First-principles data

compound, space group, case, method, result, measured
SnIn₃Au₂, R3̄m, ordered R3̄m structure with 25% unlike-atom pairs, PET-OMAD-S (machine-learned potential), energy relative to the R3m ordering 0.914 meV per atom, -
Sr3GaNbO7, I4mm, -, DFT-PBEsol, E_f -2.78 eV atom⁻¹, -
HfTi₂Sr₃O₉, P4/mmm, -, DFT-PBE, CBM effective mass 0.65 m0, -
PdCo, R3̄m, +1.5% [0001] uniaxial strain, revTPSS, net magnetization 1.10 μB/atom, "unstrained PdCo (alloy, Fm-3m): saturation moment per atom = 1.165 μB (magnetic induction)"
strontium hafnium oxide, Cmcm, -, DFT-PBE, CBM effective mass 0.58 m0, -
HfS2, -, "sheet, +0.75% uniaxial strain in its plane, at right angles to a shortest lattice vector", DFT-PBE, ionization potential 6.51 eV, -
double perovskite strontium cobalt tungstate, I4/m, -, PET-OMat-S (machine-learned potential), mean atomic volume 12.9 Å³ per atom, Sr2CoWO6 (P21/c): volume = 12.39 Å³/atom (diffraction)
CrNb₃N₄, Imm2, (010)-plane biaxial strain: -1.5%, DFT-PBEsol, computed VBM–CBM gap 0.00 eV, -